DFT results

compound & space group & case & functional & result & measured \\
\hline
Ta$_{2}$Al$_{3}$C$_{4}$ & P6$_{3}$/mmc & under an applied pressure of 5 GPa & PET-OMat-S (machine-learned potential) & atomic volume 11.0 Å^3/atom & - \\
Ru$_{5}$Rh & P$\bar{3}$m1 & - & GGA-PBEsol & density of states within about 0.4 eV of the Fermi energy 0.931 states/eV per atom & - \\
HfZrO4 & Cmmm & - & optB88-vdW & calculated electronic band gap 3.59 eV & - \\
GaS & - & sheet, on the lattice of GaSe & HSE06@PBE & calculated minimum direct energy gap 2.204 eV & - \\
Cd3SSeTe & P3m1 & - & GGA-PBEsol & C$_{44}$ 12.70 GPa; Hill-averaged Poisson ratio 0.364; longitudinal wave speed c$_{L}$ in a polycrystal 3.536 km/s; transverse acoustic velocity v$_{T}$ in polycrystalline form 1.636 km/s; Debye temperature from elastic wave velocities 178.9 K & - \\
Mg4CdZnO6 & P-3m1 & - & SevenNet-0 (machine-learned potential) & bulk modulus B 151 GPa & - \\
InSbNi$_{2}$O$_{6}$ & R3 & biaxial ε$_{∥}$ = +2%, (0001) plane & HSEsol & calculated minimum direct energy gap 2.507 eV; maximum site-projected spin moment 1.685 μ_B & unstrained InSbNi2O6 (trigonal corundum-related Ni3TeO6 type, R3): ordered moment = 1.89 μB (for Ni, 1.7 K, neutron powder diffraction) \\
Pb2SnTi3O9 & P-3m1 & - & PBE+U & orientationally averaged effective hole mass (harmonic average) 0.435 m_0 & - \\